Computed values

PET-OMat-S (machine-learned potential) gives Zn2Ge2PAs3 (P1, No. 1) (P1 order) an energy relative to the C2 ordering of 31.35 meV per atom.
DFT-PBEsol gives Mn4N (Pm-3m, No. 221) (remark: doubtful) a cell volume per atom of 10.0 Å³ per atom. As measured, it has a volume of 11.57 Å³/atom (diffraction).
PBEsol+DMFT gives LaCoNb2O7Br (P4/mmm, No. 123) a computed energy band gap of 0.64 eV.
DFT-PBEsol predicts that NaMg3CdP3 (Pmm2, No. 25) (remark: without LO-TO splitting) has an ω_max(Γ) of 354 cm^-1.
SevenNet-0 (machine-learned potential) predicts that InGa5P3As3 (Pmm2, No. 25) has a shear modulus (VRH average) of 28.34 GPa, a VRH-averaged elastic modulus E of 74.20 GPa, a polycrystalline Poisson's ratio ν (Hill average) of 0.309, a calculated Vickers hardness (empirical relation) of 4.279 GPa, a longitudinal wave velocity of the polycrystalline aggregate of 4.681 km/s and a transverse sound velocity vt of the polycrystalline aggregate of 2.460 km/s.
DFT-HSE06 gives Zn2GeO4 (R-3) (-3% uniaxial strain along [0001]) (remark: without LO-TO splitting) an ω_max(Γ) of 821 cm^-1. As measured, unstrained Zn2GeO4 (R-3) has a highest zone-centre phonon of 802 cm⁻¹ (micro-Raman).
DFT-PBEsol gives cubic Laves phase LaIr2 a cell volume per atom of 18.6 Å³ per atom. Measurements on it find a volume of 18.92 Å³/atom (diffraction).
EAM (force field) gives Ta6Al7 (R-3m, No. 166) (-1% uniaxial strain along [11-20]) a strain energy of 0.534 meV per atom and a tension-positive uniaxial stress of -0.967 GPa.